Computed values

At the rev-vdW-DF2 level, K2CuScCl6 (R3) shows a volume of 27.4 Å³/atom.
According to BEEF-vdW, AlYO3 (R-3c, #167) has a volume of 10.4 Å³/atom. Experimentally, AlYO3 (P63/mmc) has a volume of 12.34 Å³/atom (diffraction).